## SnZrHf (P31m, No. 157), substitutional Nb on the Hf site (Nb_Hf), sublattice concentration 1/9
DFT-PBEsol results
substitutional energy: 0.42 eV

## Bi2SrO6 (P-31m, No. 162), substitutional Zn on the Bi site (Zn_Bi), sublattice concentration 1/6
TASK results
total magnetic moment per cell: 2.998 μB
highest spin magnetic moment among all atomic sites: 0.408 μB

## Ba3SrAg (Pm-3m)
DFT-PBEsol results
Poisson's ratio ν_H in the Hill approximation: 0.268

## BiSrSe2F, 2D sheet
optPBE-vdW results
VBM depth below vacuum: 5.44 eV

## PdSr3 (Cmcm, No. 63), substitutional Ca on the Sr site (Ca_Sr) (14-fold site), sublattice concentration 1/18
DFT-PBEsol results
substitutional energy: -0.01 eV

## AgSe2NbO7 (Cmcm, No. 63), substitutional Te on the Se site (Te_Se), sublattice concentration 1/8
MS0 results
remark: doubtful: it includes the strain energy of another functional's geometry
substitutional energy: -0.82 eV

## Nb2Ru (I4/mmm)
DFT-PBEsol results
mean atomic volume: 16.2 Å³ per atom

## BiY6As2S3 (P-1, No. 2), neutral As-on-S antisite (As_S) (site 1 of 2), simulation box of 36 atoms
DFT-PBEsol results
average DOS within approximately ±0.4 eV of the Fermi level: 0.318 states/eV per atom

## hexagonal delafossite CuYO2(11-20), 5.3 Å slab
DFT-r2SCAN results
computed minimum direct band gap: 1.972 eV

## MoTl2O4 (C2, No. 5), substitutional Ca on the Tl site (Ca_Tl) (6-fold site), sublattice concentration 1/8
DFT-r2SCAN results
average distance from the impurity site to the 6 nearest atoms: 2.368 angstrom
volumetric strain based on volume per atom: -2.831 %

## SnZnMgO4 (Cm, No. 8), neutral Sn vacancy (V_Sn) (4-fold site), simulation box of 28 atoms
DFT-r2SCAN results
avg. 1NN radial relaxation around the defect (+ outward, − inward): 0.192 angstrom
greatest distance moved by any host atom: 0.227 angstrom

## YLaGeSe (R3m, No. 160)
DFT-PBEsol results
average DOS within approximately ±0.2 eV of the Fermi level: 0.302 states/eV per atom
mean Fermi velocity ⟨v_F⟩: 3.703 10⁵ m/s
Voigt–Reuss–Hill shear modulus: 36.13 GPa
VRH-averaged elastic modulus E: 92.09 GPa
elastic tensor component C11: 109.5 GPa
elastic tensor component C12: 42.44 GPa

## BaSi2 (P6/mmm), Rb substituting for Ba, 1 in 12
OFR2 results
average DOS within approximately ±0.4 eV of the Fermi level: 0.527 states/eV per atom

## ordered GeSe0.5Te0.5(11-20) (R3m, No. 160), 6.1 Å slab
DFT-PBEsol results
E_vac − E_CBM: 4.33 eV

## Al4RuMo (Cmmm, No. 65), substitutional Cd on the Al site (Cd_Al) (next to 9 Al, 2 Mo and 3 Ru), sublattice concentration 1/24
DFT-PBEsol results
average DOS within approximately ±0.4 eV of the Fermi level: 0.821 states/eV per atom

## Li2TiTeO6 (R3), Na substituting for Li (3-fold site), 1 in 8
M06-SX results
computed widest band gap in the vicinity of the Fermi level: 4.617 eV
computed ε(lowest unoccupied) − ε(highest occupied): 4.617 eV
measured: undoped Li2TiTeO6 (Pnn2): band gap 3.67 eV

## Al9Ni2Sr (P6/mmm, No. 191), neutral Ni vacancy (V_Ni), simulation box of 24 atoms
DFT-HSE06 results
average DOS within approximately ±0.4 eV of the Fermi level: 0.270 states/eV per atom

## CsMgBr3 (P63/mmc), (10-10) surface, 13.1 Å film
LAK results
computed bandgap energy: 5.05 eV

## perovskite VScO3
WC results
highest spin magnetic moment among all atomic sites: 1.729 μB

## Ag2AuPt(11-20) (R-3m, No. 166), 4.2 Å slab
TM results
remark: doubtful: it includes the strain energy of another functional's geometry
surface formation energy: 1.74 J/m²

## PdMoHf2 (P4/mmm, No. 123)
DFT-r2SCAN results
average DOS within approximately ±0.2 eV of the Fermi level: 0.619 states/eV per atom
mean Fermi velocity ⟨v_F⟩: 4.416 10⁵ m/s

## ordered ZnS0.4Se0.6 (Cm, No. 8), substitutional Ga on the Zn site (Ga_Zn) (site 3 of 3), sublattice concentration 1/15
DFT-r2SCAN results
remark: doubtful: the moment doesn't fit the electron count, so bands are partly filled on this k-mesh
total magnetic moment per cell: 0.889 μB
highest spin magnetic moment among all atomic sites: 0.227 μB

## Al6GaAs7 (I-4m2, No. 119), neutral As vacancy (V_As) (site 4 of 4), 28-atom supercell, elemental reference states
DFT (LDA) results
remark: doubtful: it includes the strain energy of another functional's geometry
E_form: 3.82 eV

## ordered In0.5Al0.5N(010) (Pna2_1, No. 33), 6.6 Å slab
AM05 results
E_vac − E_CBM: 3.92 eV

## ThRuSi3 (I4mm)
DFT-PBEsol results
average DOS within approximately ±0.2 eV of the Fermi level: 0.384 states/eV per atom

## cubic perovskite TlMnCl3 (Pm-3m), Br substituting for Cl, 1 in 18
DFT-HSE06 results
substitutional energy: 0.43 eV

## La3As2S(100) (Immm, No. 71), 8.5 Å slab
DFT-HSE06 results
average DOS within approximately ±0.2 eV of the Fermi level: 0.414 states/eV per atom

## Al3N2P (Cmc2_1, No. 36)
DFT-PBEsol results
Voigt–Reuss–Hill shear modulus: 79.15 GPa
VRH-averaged elastic modulus E: 202.3 GPa
Poisson's ratio ν_H in the Hill approximation: 0.278
empirically estimated Vickers hardness: 11.95 GPa
polycrystalline longitudinal elastic wave velocity v_l: 9.290 km/s
v_t (polycrystal): 5.155 km/s

## BeRb4P2(11-20) (R-3m, No. 166), 14.4 Å slab
mBEEF results
E_vac − E_CBM: 1.96 eV

## Co2Ir3W, (110) slab, ~8 Å thick, indexed on the ordered crystal's axes, outermost Co replaced by Ru
DFT-PBEsol results
E_vac − E_F: 4.80 eV

## L21 AlCo2Mn, substitutional Be on the Co site (Be_Co), sublattice concentration 1/16
DFT-PBEsol results
average DOS within approximately ±0.4 eV of the Fermi level: 0.638 states/eV per atom
electron spin polarization in an energy window around E_F: 64.86 %
total magnetic moment per cell: 31.02 μB
highest spin magnetic moment among all atomic sites: 2.591 μB

## rutile MgF2(110), 13.1 Å slab
HISS results
VBM depth below vacuum: 11.48 eV